First-principles data

| Formula | Space group | Method | Remark | ΔHf [eV per atom] | experimental value |
|---|---|---|---|---|---|
| K2CuIn3Se6 | C2/c, monoclinic | r²SCANh | - | -0.97 | - |
| HgCdSBr | Cmmm, orthorhombic | OFR2 | - | -0.30 | - |
| Ca4LaO(BO3)3 | Cm | DFT-r2SCAN | - | -3.21 | - |
| demicheleite-(Br) (BiSBr) | Pnma, orthorhombic | SCAN | - | -0.52 | formation enthalpy -168.2 kJ/mol (powder, 298 K, decomposition pressure measurements) |
| BaMn2As2 | I4/mmm | BEEF-vdW | - | -0.74 | - |
| chalcopyrite CuInS2 | I-42d, tetragonal | BLYP | - | -0.54 | formation enthalpy -221.7 kJ/mol |
| SrAuSi3 | I4mm, tetragonal | r²SCAN+D4 | - | -0.38 | - |
| KV2O4(IO3)3 | Ima2 | HSE06, corrected for spin-orbit coupling | - | -1.11 | - |
| CsCl-type LaMg | - | PET-MAD (a learned potential that was trained on r²SCAN), at its own relaxed structure and not DFT's | - | -0.13 | formation enthalpy -4.3 kcal/mol (298 K) |
| CaIrO3 | Cmcm | DFT-HSE06 | - | -1.73 | - |
| stephanite (Ag5SbS4) | - | vdW-DF3-opt2 | - | -0.12 | - |
| NbF5 | C2/m | HSEsol | it relaxed far from the starting structure | -3.24 | formation enthalpy -1813.8 kJ/mol, or -3.1331 eV/atom (298 K) |
| rock-salt KCl | Fm-3m | rev-vdW-DF2 | - | -2.13 | formation enthalpy -436.5 kJ/mol (298 K) |
| CaWO4 | I41/a, tetragonal | DFT-PBEsol | - | -2.70 | formation enthalpy -1640.2 kJ/mol (tetragonal, 298 K) |
| ferroelectric Sn2P2S6 | - | DFT (LDA) | - | -0.40 | - |
| K2AgIn3Se6 | C2/c, monoclinic | revPBE+D3 | - | -0.71 | - |
| HgSO4 | Pmn21, orthorhombic | vdW-DF-cx | - | -1.06 | formation enthalpy -707.5 kJ/mol, or -1.222 eV/atom (298 K) |
| NiO | Fm-3m, cubic | PBE+U | - | -1.18 | formation enthalpy -58.4 kcal/mol (NaCl type, 298 K) |
| pyrophanite (MnTiO3) | R-3, rhombohedral | r²SCAN+D3 | D3 may have made this false | -2.86 | formation enthalpy -1355.6 kJ/mol (298 K) |
| Na2Ti3O7 | P21/m, monoclinic | HSEsol | - | -2.96 | formation enthalpy -3489.5 kJ/mol (298 K) |
| TlBiS2 | R-3m | r²SCAN, corrected for spin-orbit coupling | - | -0.37 | - |
| SnGeS3 | P21/c, monoclinic | B3LYP | it relaxed far from the starting structure | -0.44 | - |
| defect chalcopyrite ZnGa2Se4 | I-4, tetragonal | r²SCAN-L | - | -0.72 | - |
| Li3NiCoMnO6 | C2, monoclinic | DFT-PBE | - | -1.59 | - |
| Pd2ZrGa | Fm-3m, cubic | DFT-HSE06 | - | -0.87 | - |
| α-Rh2O3 | - | rVV10 | - | -0.88 | Rh2O3 (phase not stated): formation enthalpy -91.5 kcal/mol (298 K) |
| wolframite-type MnWO4 | - | r²SCAN+U | - | -2.25 | formation enthalpy -312 kcal/mol (huebnerite, 298 K) |
| otavite (CdCO3) | R-3c | RPBE | - | -1.24 | formation enthalpy -750.6 kJ/mol, or -1.556 eV/atom (otavite, 298 K) |
| orthorhombic K3SbS4 | - | BLYP | - | -0.96 | - |
| HfRh | Pm-3m, cubic | LAK | - | -0.86 | formation enthalpy -192 kJ/mol (give or take 0.023) |
| PbO-type FeTe | - | r²SCAN0 | - | -0.47 | - |
| ZrPt | Cmcm | optB86b-vdW | - | -1.12 | formation enthalpy -190 kJ/mol |